First-principles data

Compound	Symmetry	System	measured	Method	Remark	Computed smallest direct gap [eV]
monoclinic ZrHf$_{2}$S$_{6}$	C2/m	-	-	PBE0@PBE	-	2.597
monoclinic PtHfS$_{4}$	P2/m	-	-	HSE06@PBE	doubtful: the cell's symmetry or starting geometry may have kept it from a lower structure	1.910
monoclinic PtSnS$_{4}$	C2/m	sheet, 3 layers thick	-	HSE06	-	1.871
monoclinic HfO$_{2}$	P2$_{1}$/c	-	smallest direct gap 5.61 eV (monoclinic, powder, 300 K, diffuse reflectance)	HSE06@PBE	-	6.015
Y2ScInN4	C2/m	(010) surface, 5.0 Å film	-	PBEsol	-	0.272
monoclinic ordered Sn$_{0.5}$Ge$_{0.5}$S$_{0.25}$Se$_{0.75}$	Pm	sheet, 2 layers thick	-	HSE06@PBE	-	1.373
monoclinic AlGaO$_{3}$	-	(001)-oriented surface, 16.8 Å thin film	AlGaO3 (alloy, R-3c): band gap 6.45 eV (film, XPS energy-loss onset)	HSE06@PBE	-	3.335
rhombohedral ordered Ga$_{0.5}$Al$_{0.5}$N	R3m	-	-	HSEsol	-	3.949